Compound & Space group & Functional & Result & expt. \\
\hline
WO$_2$Cl$_2$ & Pnma & r²SCAN+rVV10 & calculated smallest direct gap 2.42 eV & WO2Cl2 (Cc): band gap 2.8 eV (UV-vis diffuse reflectance) \\
Mn2Ni6H & Fm-3m & r²SCAN & largest local moment 3.66 μ_B; μ_0M_s 1.39 T; absolute value of the spin polarization at E$_F$ 31 %; FM stabilisation energy against the most favourable competing order 92 meV per magnetic atom & - \\
CaPd$_2$AuGe & P4/nmm & r²SCAN & shear modulus of elasticity 43 GPa; modulus of elasticity 113 GPa & - \\
TiTa$_3$Tc & I4mm & r²SCAN+rVV10 & theoretical density 13.63 g/cm^3; energy above the convex hull of competing phases 76 meV/atom; atomization energy per atom 7.51 eV/atom; DOS at the Fermi level 1.16 per eV per atom & - \\
NH$_4$FeF$_4$ & I-4c2 & r²SCAN+rVV10 & calculated smallest direct gap 2.51 eV & - \\
Eu$_2$H(BO$_3$) & C2/m & r²SCAN+rVV10 & largest local moment 6.63 μ_B; μ_0M_s 1.77 T; absolute value of the spin polarization at E$_F$ 100 %; FM stabilisation energy against the most favourable competing order 12 meV per magnetic atom & - \\
Sr2Cd2P2Te & R-3m & r²SCAN+rVV10 & theoretical density 5.15 g/cm^3; energy above the convex hull of competing phases 22 meV/atom; atomization energy per atom 3.40 eV/atom & - \\
Ba$_2$LuBiO$_6$ & R-3 & HSE06 & calculated smallest direct gap 3.74 eV; theoretical density 8.13 g/cm^3 & - \\